Calculations on an Au atom occupying a Cu lattice site (Au_Cu) in Cu1 Rh1 Si2 Zr1 in #119 (1 in 5) with r²SCAN yield a lattice parameter a of 3.809 angstrom, a lattice parameter c of 10.32 angstrom, a doped-site bond distance d_avg, averaged over the 8 nearest neighbours of 2.600 angstrom and a volumetric strain based on volume per atom of 1.804 %.
Calculations on the (11-20) surface plane of Na1 Rh1 S2 in #164 (7.2 Å film) with rSCAN yield a VBM depth below vacuum of 4.8 eV.
With HSE06, we obtain for a neutral Si vacancy (V_Si) (site 5 of 7) in C1 Si15 in #35 (32-atom cell, Si-rich) (remark: doubtful: it includes the strain energy of another functional's geometry) an energy of formation of 3.5 eV.
As measured, PuBi (Fm-3m) has an ordered moment of 0.5 μB (for Pu). Calculations on rock-salt plutonium monobismuthide with PBEsol (remark: not the ground state) yield a near-Fermi-level density of states (DOS, window half-width ≈ 0.4 eV) of 3.832 states/eV per atom, a spin polarization ratio near the Fermi energy of 92.45 % and a maximum atom-resolved spin moment of 4.944 μ_B.
With HSE06, we obtain for Cs2 Ge1 I4 in #139 a computed minimum direct band gap of 1.479 eV.
With r²SCAN+D3(BJ), we obtain for the (001) surface plane of B2 C2 Mg1 in #58 (6.9 Å film) an EA of 3.6 eV.
With r²SCAN+D3(BJ)-ATM, we obtain for a neutral Cu vacancy (V_Cu) in C1 Cu1 Nb2 in #194 (32-atom cell, from the pure elements) an energy of formation of 1.2 eV.
Calculations on ordered NiGe0.25Si0.75 in #36 with PBEsol yield a compression modulus of 178 GPa.
With r²SCAN+D4, we obtain for a Na atom occupying a Sr lattice site (Na_Sr) (9-fold site) in B1 F1 N2 Sr2 in #62 (1 in 16) (remark: doubtful: the moment doesn't fit the electron count, so bands are partly filled on this k-mesh) a net magnetic moment of the simulation cell (spin only) of 0.667 μ_B and a maximum atom-resolved spin moment of 0.078 μ_B.
With GAM, we obtain for Ni3 Si4 in #12 a reflectance R at λ = 589 nm of 51.93 %, an optical constant n at 589 nm of 3.310, an imaginary part of the refractive index at 589 nm of 2.994, an optical constant n at 193 nm of 1.556 and an imaginary part of the refractive index at 193 nm of 2.691.
With r²SCAN, we obtain for Ba2 La1 O6 Ru1 in #148 a lattice parameter a of 6.083 angstrom and a lattice parameter c of 14.68 angstrom.
When bulk Au3 Cu1 (ordered L1_2, Pm-3m) is measured, the band gap is 0 eV (metallic, no gap). Calculations on the (100) surface plane of Au3 Cu1 in #139 (4.0 Å film) with HSE06 yield a computed bandgap energy of 0.0 eV.
Calculations on Mg2ScGe in P4/mmm with PBEsol yield a near-Fermi-level density of states (DOS, window half-width ≈ 0.4 eV) of 0.372 states/eV per atom.
Calculations on the (100) surface plane of Br1 F2 K1 Pb1 in #63 (8.9 Å film) with HISS yield a computed minimum direct band gap of 5.440 eV.
With r²SCAN, we obtain for a Se atom occupying a Te lattice site (Se_Te) (next to 3 Ca, 1 La and 2 Y) in Ca4 La1 Te8 Y3 in #166 (1 in 16) a lattice parameter a of 8.819 angstrom, a lattice parameter c of 21.98 angstrom, a doped-site bond distance d_avg, averaged over the 6 nearest neighbours of 3.011 angstrom and a volumetric strain based on volume per atom of -1.189 %.
With PBEsol, we obtain for ordered Ga0.875Al0.125P0.5As0.5 in #160 a Hill shear modulus of 47.10 GPa, a Hill-averaged Young's modulus of 117.3 GPa, a C11 of 147.8 GPa and a C12 of 45.65 GPa.